Computed values

Co3Fe5 [#71] was studied in r2SCAN, where its reflectivity for light of wavelength 450 nm equals 50 %, its reflectivity for light of wavelength 550 nm equals 51 %, its reflectivity for light of wavelength 633 nm equals 54 % and its reflectivity for light of wavelength 650 nm equals 54 %.

InY6Se5 [#12] was studied in r2SCAN+rVV10, where its yttrium 4d occupation number per atom equals 2.1, its indium 5s occupation number per atom equals 1.2, its DOS-weighted average of E − E_F over occupied In 5s states equals -5.85 eV, its indium 5p occupation number per atom equals 2.6, its DOS-weighted average of E − E_F over occupied In 5p states equals -1.47 eV and its selenium 4p occupation number per atom equals 4.6.

Within r2SCAN, WYC2 [#62] is found to have a lightness (L*) of 74, a CIELAB a* (+ red, − green) of 1, a color parameter b* of 3 and a CIELAB chroma of 3.

Within r2SCAN, SrRuO3 [Cmmm] is found to have a logarithmic volume derivative of the magnetic moment of 2.45 and a bulk modulus B of 153 GPa. Experiment gives SrRuO3 (orthorhombic perovskite, Pnma) a bulk modulus of 192 GPa (powder, 300 K, high-pressure XRD equation of state).